formula, space group, case, method, remark, result, expt.
Ga4AlN5, I-4m2, -, PBE, -, low-frequency dielectric constant 10.4, -
PbCuTe2 (lead copper telluride), "P4/mmm, No. 123", -, PW91, doubtful, average Fermi velocity 5.086 10⁵ m/s, -
As2GeOSi, "Cc, No. 9", -, PBEsol, -, average distance from the As site to its 3 nearest neighbors 2.418 angstrom, -
MnInO3 (manganese indium oxide), "R3m, No. 160", -, PBEsol, not the ground state, DOS within ~0.2 eV of EF 0.171 states/eV per atom; spin polarization ratio near the Fermi energy -11.88 %; maximum atom-resolved spin moment 3.381 μ_B, "MnInO3 (hexagonal manganite, P63cm): ordered moment = 3.25 μB (for Mn, 1.5 K, neutron powder diffraction)"
NSSn2, "P4/mmm, No. 123", -, PET-MAD-S 1.6 (machine-learned potential), -, bulk elastic modulus 73 GPa, -
PdSb (palladium antimonide), "F-43m, No. 216", -, LAK, -, DOS within ~0.2 eV of EF 0.772 states/eV per atom; average Fermi velocity 7.710 10⁵ m/s; relative total energy (P63/mmc phase taken as zero) 248.9 meV per atom, -
CrNbO4 (chromium niobium oxide), "Cmmm, No. 65", +0.75% uniaxial strain along [010], PBE, -, longest Nb bond length in the first coordination shell 2.013 angstrom; ⟨ε⊥⟩ -0.107 %, -
Ba2SrTi3O9 (barium strontium titanium oxide), "Cmmm, No. 65", at 16 GPa, r2SCAN, -, average volume per atom 11.6 A^3/atom, -
VTaC2 (vanadium tantalum carbide), "R-3m, No. 166", "+2.25% uniaxial strain along [0001], other dimensions held", PBE, -, mean nearest-neighbour distance 2.167 angstrom; d_min(V–first shell) 2.150 angstrom; longest V bond length in the first coordination shell 2.150 angstrom, -
W3MoS8 (tungsten molybdenum sulfide), "Imm2, No. 44", -, vdW-DF-cx, "doubtful: the k-points may have missed a band edge, or a crossing of bands", calculated energy band gap 0.83 eV, "Mo0.25W0.75S2 (alloy, P63/mmc): optical gap = 1.9 eV (1 layer, reflectance contrast at room temperature)"
SnSi3, P-4m2, on the lattice of GeSi3, GFN1-xTB (tight binding), without LO-TO splitting, highest-frequency Γ mode without LO–TO splitting 520 1/cm, -
AlLaO6PbTi, "P42/mmc, No. 131", -, AM05, doubtful: it includes the strain energy of another functional's geometry, formation energy from the elements -2.94 eV atom⁻¹, -